Calculated properties

Zn4GeSiO8 (space group #156) was studied in LDA (remark: doubtful: it includes the strain energy of another functional's geometry), where its energy of formation equals -1.99 eV per atom.
Ge3Si (space group R3m) (-2.4% biaxial strain in the (11-20) plane) was studied in SevenNet-0 (machine-learned potential), where its lowest optical phonon at the zone centre (negative if imaginary) equals 72.59 cm⁻¹.
Pd (space group Fm-3m) was studied in PBEsol, where its bulk modulus equals 208 GPa. Experiment gives it a bulk modulus of 190 GPa (298 K).
Within PBE, α-GeTe (biaxial ε_∥ = -0.8%, (10-10) plane) is found to have an energy relative to the unstrained cell of 0.689 meV/atom and a mean in-plane stress, positive in tension of -0.482 GPa.
Within PBEsol, SrCaHg4Bi4 (space group #10) is found to have a density of 10.61 g/cm³, a mean distance to the nearest neighbour of 3.181 Å, a lattice constant a of 6.498 Å, a lattice constant b of 5.265 Å, a lattice constant c of 8.369 Å and a β of the conventional cell of 105.1 °.
rock-salt SnTe (space group Fm-3m) (+1% biaxial strain in the (001) plane) was studied in LDA (remark: without LO-TO splitting), where its top optical phonon equals 28 cm⁻¹. As measured, unstrained SnTe (rock salt, Fm-3m) has a zone-centre TO phonon of 3.2 meV (4 K).
Within PBE, Sb2S3 (space group #166) (biaxial ε_∥ = -2.4%, (0001) plane) is found to have a theoretical smallest direct gap of 0.293 eV. In the lab, unstrained Sb2S3 (Pnma) shows a smallest direct gap of 1.72 eV (single crystal, direct, optical absorption).
Within LDA, In2S3 (space group #166) (biaxial ε_∥ = -1.5%, (0001) plane) is found to have an energy relative to the unstrained cell of 4.679 meV/atom and a mean in-plane stress, positive in tension of -2.393 GPa.
Within Tersoff (force field), GeSi4 (space group #166) (sheared by +1.8% between the [11-20] and [1-100] axes) is found to have an energy relative to the unstrained cell of 1.214 meV/atom and a shear stress of 1.053 GPa.
Ba2RuMnBi4 (space group #119) (biaxially strained by +1.5% in the (001) plane, cell otherwise fixed) was studied in PBE (remark: doubtful), where its mean distance to the nearest neighbour equals 3.092 Å, its shortest distance from Bi to its first shell of neighbours equals 2.700 Å and its longest distance from Bi to its first shell of neighbours equals 3.304 Å.
Within PBE+D3, LiCaGaAs2 (space group #156) (biaxial ε_∥ = -2.4%, (0001) plane) is found to have a lowest optical phonon at the zone centre (negative if imaginary) of 83.47 cm⁻¹.
cubic MoC (space group Fm-3m) (at 10 GPa) was studied in PBEsol, where its density of states within about 0.2 eV of the Fermi level equals 0.596 states/eV per atom, its mean Fermi velocity equals 6.221 10⁵ m/s and its enthalpy relative to the NiAs type structure equals 132.2 meV/atom.
Within PBEsol, β-quartz GeO2 is found to have a lattice constant a of 5.409 Å, a lattice constant c of 5.941 Å, a density of 3.463 g/cm³ and a shortest distance from Ge to another atom of 1.754 Å. Measurements on GeO2 (tetragonal, P42/mnm) find a density of 6.24 g/cm³.
Ni3Cu3Sn2 (space group #25) was studied in PET-OMat-S (machine-learned potential) (remark: without LO-TO splitting), where its top optical phonon equals 236 cm⁻¹.
GeTiO3 (space group Pm-3m) was studied in vdW-DF-cx, where its theoretical smallest direct gap equals 2.109 eV.
Pb4SnSe5 (space group #139) (biaxial ε_∥ = +1.5%, (001) plane) was studied in PBEsol, where its theoretical band gap equals 0.00 eV.
YInN2 (space group #123) was studied in r2SCAN (remark: doubtful), where its density of states within about 0.2 eV of the Fermi level equals 0.007 states/eV per atom.
Within PBE+D3(BJ), CO2 (space group Ima2) is found to have a volume of 9.2 Å³ per atom. Measurements on CO2 (Pa-3) find a volume of 14.82 Å³/atom (150 K, diffraction).
BiNbTe4 (space group #74) (biaxial ε_∥ = -1%, (010) plane) was studied in optB88-vdW, where its theoretical band gap equals 0.00 eV.
Within GFN1-xTB (tight binding), SnSi5 (space group P3m1) (remark: without LO-TO splitting) is found to have a top optical phonon of 468 cm⁻¹.
Within PET-OMAD-S (machine-learned potential), AlGa3N4 (space group #156) (uniaxial strain ∥ [11-20]: -1.5%) is found to have an energy relative to the unstrained cell of 2.239 meV/atom and a uniaxial stress, positive in tension of -4.266 GPa.
A sheet of LaOBiS2 (-0.8% biaxial strain in its plane) was studied in PBE, where its ionization potential equals 5.23 eV.
wurtzite ZnS (space group #186) (uniaxial strain ∥ [11-20]: +1.6%) was studied in PET-OMAD-S (machine-learned potential), where its lowest optical phonon at the zone centre (negative if imaginary) equals 70.10 cm⁻¹.
Within PBEsol+D3, CdHgSTe (space group #160) (pressurized to 0.5 GPa) (remark: without LO-TO splitting) is found to have a top optical phonon of 292 cm⁻¹.
GeSSe (space group #156) was studied in PET-MAD-S 1.6+D3(BJ) (machine-learned potential), where its shear modulus (Hill average) equals 19.78 GPa, its Young's modulus (Hill average) equals 50.95 GPa, its elastic constant C11 equals 128.7 GPa, its elastic constant C12 equals 56.30 GPa, its elastic constant C13 equals 12.00 GPa and its elastic constant C33 equals 34.82 GPa.
TiO2 (space group #180) was studied in PBE (remark: doubtful), where its lowest optical phonon at the zone centre (negative if imaginary) equals 10.94 cm⁻¹.
Within r2SCAN, CrMoN2 (space group #164) (uniaxial strain ∥ [1-100]: +1.5%) is found to have a density of states within about 0.2 eV of the Fermi level of 0.637 states/eV per atom and a mean Fermi velocity of 4.554 10⁵ m/s.
In3Ga5N4As4 (space group P3m1) (-0.75% uniaxial strain along [1-100]) was studied in PET-MAD-S 1.6 (machine-learned potential), where its volume equals 18.3 Å³ per atom.
Within PBE, LuNbO4 (space group P-4m2) is found to have a theoretical smallest direct gap of 2.014 eV.
Within MACE-MPA-0 (machine-learned potential), Ni3Cu (space group #65) is found to have an energy of formation of 0.08 eV per atom.
Within r2SCAN+rVV10, PbGeCSe (space group #156) is found to have a density of states within about 0.2 eV of the Fermi level of 0.351 states/eV per atom and a mean Fermi velocity of 8.071 10⁵ m/s.
Within PBE0, InGaP2 (space group #115) (same cell size and shape as InGaAs2) is found to have a theoretical band gap of 1.28 eV. In the lab, unstrained Ga0.5In0.5P (alloy, F-43m) shows a band gap of 1.85 eV (direct).